Calculated properties

orthorhombic Cu2S3Si in Cmc2_1, biaxially strained by +0.75% in the (010) plane by GGA-PBEsol → lowest optical phonon at the zone centre (negative if imaginary) 68.77 cm⁻¹, mean electronic relative permittivity 9.194, long-wavelength refractive index (mean over directions) 3.032
La3YS6 in P3m1 by r2SCAN+SOC → volume 26.1 Å³ per atom
MgZn4SeTe4 in Imm2, +2.4% uniaxial strain along [001], other dimensions held by TASK → calculated band gap 2.58 eV
tetragonal Mg2Rh4SiZn in P4/mmm by GGA-PBEsol (remark: without LO-TO splitting) → top optical phonon 371 cm⁻¹
tetragonal Rb2PdCl4 (rubidium tetrachloropalladate) in P4/mmm, lattice parameters set to K2PdCl4 values by HSE06 hybrid DFT → calculated smallest direct gap 3.195 eV
In3AlSb2As2 in C2, at 0.5 GPa by DD-r2SCANH+SOC → calculated band gap 0.76 eV
SnO2 in Pnma by r2SCAN meta-GGA → volume 13.2 Å³ per atom [experimental value: SnO2 (P42/mnm): volume 11.92 Å³/atom (diffraction)]
hexagonal CHf2Mg in P6_3/mmc by PET-MAD-S 1.6 (machine-learned potential) → bulk modulus 87 GPa